Simulation summary

Experimentally, GaP0.8As0.2 (alloy, F-43m) has a band gap of 2.06 eV (polycrystal, indirect, photovoltaic and luminescence). When Ga5P4As (Cm) is calculated with HSE06@PBE, the calculated electronic band gap is 2.15 eV.
Measurements on Zr0.5Ti0.5O2 (alloy, Pbcn) find a band gap of 3.65 eV (diffuse reflectance at room temperature). When ordered Zr$_{0.5}$Ti$_{0.5}$O$_{2}$ (P$\bar{4}$m2) is calculated with mBJ, the calculated electronic band gap is 3.41 eV.